Task: estimate the revTPSS result for bütschliite C2CaK2O6.
Answer: incompressibility 41 GPa
In the lab, it shows a bulk modulus of 46.9 GPa (single crystal, 295 K, single-crystal and powder synchrotron XRD in a diamond anvil cell).

Q: What does LDA give for beta-GaS (space group #194)?
A: The incompressibility is 36 GPa.
In the lab, it shows a bulk modulus of 37 GPa.

Task: estimate the SCAN result for coloradoite (HgTe).
Answer: incompressibility 42 GPa
Measurements on HgTe (F-43m) find a bulk modulus of 42.3 GPa (zincblende).

Q: What does BLYP give for perovskite NdO3Sc?
A: The incompressibility is 150 GPa.

Q: What does r2SCANh give for ferroelectric NNaO2?
A: The incompressibility is 31 GPa.
When NNaO2 (Imm2) is measured, the bulk modulus is 21.9 GPa (single crystal, diamond-anvil single-crystal XRD).

Q: What does PBEsol give for NaCl-type SYb?
A: The incompressibility is 72 GPa.
In experiments on it, the bulk modulus is 72 GPa (298 K).

Task: estimate the r2SCAN0 result for gray As (space group R-3m) (remark: it relaxed far from the starting structure).
Answer: incompressibility 21 GPa
In experiments on it, the bulk modulus is 59 GPa.

Q: What does B3LYP give for fluorite-type AuGa2?
A: The incompressibility is 53 GPa.

Task: estimate the BEEF-vdW result for As2CuO4 (space group #135).
Answer: incompressibility 16 GPa

Q: What does PBE0 give for stibnite S3Sb2 (space group #62)?
A: The incompressibility is 17 GPa.
Measurements on it find a bulk modulus of 26.9 GPa.

Task: estimate the optB88-vdW, under hydrostatic pressure result for ilmenite FeO3Ti.
Answer: incompressibility 190 GPa
Experimentally, it has a bulk modulus of 170 GPa (ilmenite, refined with K' = 8).

Task: estimate the r2SCAN+D4 result for Lu2O3 (space group #206).
Answer: incompressibility 165 GPa
As measured, it has a bulk modulus of 139 GPa (293 K).

Q: What does PBE+U give for YIG (Fe5O12Y3)?
A: The incompressibility is 146 GPa.
In the lab, it shows a bulk modulus of 163.1 GPa (garnet, single crystal, 298 K, from single-crystal stiffnesses).

Task: estimate the rev-vdW-DF2 result for zinc blende SZn (space group #216).
Answer: incompressibility 73 GPa
Measurements on it find a bulk modulus of 76.6 GPa (β).

Q: What does revPBE+D3 give for Cs2O12TeW3 (space group #173)?
A: The incompressibility is 49 GPa.

Q: What does r2SCAN give for Tl (space group P63/mmc)?
A: The incompressibility is 32 GPa.
Experimentally, it has a bulk modulus of 31 GPa (powder, 295 K, X-ray diffraction in a diamond-anvil cell).

Task: estimate the HSE06 result for Ni3Sn4 (space group #12).
Answer: incompressibility 115 GPa

Q: What does r2SCAN, Reuss's bound at 300 K give for B1 FNa?
A: The incompressibility is 48 GPa.
Measurements on FNa (Fm-3m) find a bulk modulus of 46.7 GPa (villiaumite, isothermal, static compression).

Task: estimate the r2SCAN+D4 result for HoO4P (space group #141).
Answer: incompressibility 163 GPa
In the lab, it shows a bulk modulus of 152 GPa (zircon, single crystal, 300 K, high-pressure single-crystal XRD).

Q: What does HSE06 give for sperrylite (As2Pt)?
A: The incompressibility is 161 GPa.
As measured, As2Pt (Pa-3) has a bulk modulus of 224 GPa (cubic pyrite, powder, synchrotron X-ray diffraction in diamond anvil cell).

Q: What does RPBE give for zircon-type DyO4V?
A: The incompressibility is 115 GPa.
As measured, it has a bulk modulus of 140 GPa (from the elastic constants).

Q: What does PBE0 give for α-Y?
A: The incompressibility is 44 GPa.
In experiments on it, the bulk modulus is 41.2 GPa (298 K).

Q: What does SCAN give for karrooite (MgTi2O5) (space group Cmcm)?
A: The incompressibility is 180 GPa.
Experimentally, it has a bulk modulus of 165 GPa (karrooite, pseudobrookite type, ordered cations, isothermal, K' fixed at 4, high-pressure X-ray diffraction).

Task: estimate the PBEsol result for AlC3Nb4 MAX phase.
Answer: incompressibility 230 GPa